Simulation summary

Compound  Symmetry  Case  Functional  Remark  Result  measured
Hf-V-Ga compound HfV2Ga4  I4/mmm  -  DFT (PBEsol)  doubtful  room-temperature resistivity 40.5 uOhm cm  -
Ba2MnO6Te  Fm-3m  -  HSE06 hybrid DFT  not the ground state  computed VBM–CBM gap 2.31 eV  -
GeSi3C6  Cm  at 10 GPa  HSE06 hybrid DFT  -  average volume per atom 9.3 Å^3/atom  -
Ag2CuPSe4  I-4  -  DFT (PBEsol)  -  average volume per atom 22.6 Å^3/atom  -
TaNiSi  F-43m  +2% biaxial strain in the (001) plane  MACE-MPA-0 (machine-learned potential)  -  average volume per atom 15.2 Å^3/atom  -
Ba-Ag-Sn compound BaAgSn3  I4mm  in the BaCuSn3 lattice  HSE06 hybrid DFT  without LO-TO splitting  highest optical phonon frequency at Γ 187 cm⁻¹  -
Rh-Ni-Mg compound RhNi2Mg3  P4/mmm  -  r2SCAN meta-GGA  -  heat of formation -0.23 eV per atom  -
indium tin fluoride (In2SnF4)  I4/mmm  -  r²SCAN+rVV10  -  wavenumber of the lowest-lying optical phonon at the Brillouin zone centre (negative if imaginary) -51.16 cm⁻¹  -
Ba4SSe3  P4/mmm  -  DFT-LDA  without LO-TO splitting  highest optical phonon frequency at Γ 197 cm⁻¹  -
In2AlN3  P3m1  at 5 GPa  GLLB-SC  -  computed smallest direct gap 1.225 eV  -
HfNbTa2Ge2  Cmcm  -  r2SCAN meta-GGA  -  average volume per atom 17.7 Å^3/atom  -
GeSi7  Cm  -  PET-OMat-S (machine-learned potential)  without LO-TO splitting  highest optical phonon frequency at Γ 498 cm⁻¹  -
Pt2Mo-type Ni2V  -  biaxially strained by -0.8% in the (001) plane  MEAM (force field)  doubtful: it relaxed to a cell whose proportions differ from the given one's by over 8%  average volume per atom 12.0 Å^3/atom  unstrained Ni2V (Immm): volume 11.57 Å³/atom (diffraction)
Ni-Al compound NiAl  Pmmn  -  v2-sregTM  -  electronic density of states near the Fermi level (within about 0.2 eV) 0.591 states/eV per atom; Fermi velocity averaged over the Fermi surface 4.737 10⁵ m/s  -
Ga4P4SZn  R3m  biaxially strained by +1% in the (11-20) plane  r2SCAN meta-GGA  -  wavenumber of the lowest-lying optical phonon at the Brillouin zone centre (negative if imaginary) 57.57 cm⁻¹; average high-frequency dielectric constant 8.595; mean long-wavelength refractive index 2.932  -
Ag-Al compound AgAl3  P2/c  -  PET-OMat-S (machine-learned potential)  -  average volume per atom 16.8 Å^3/atom  -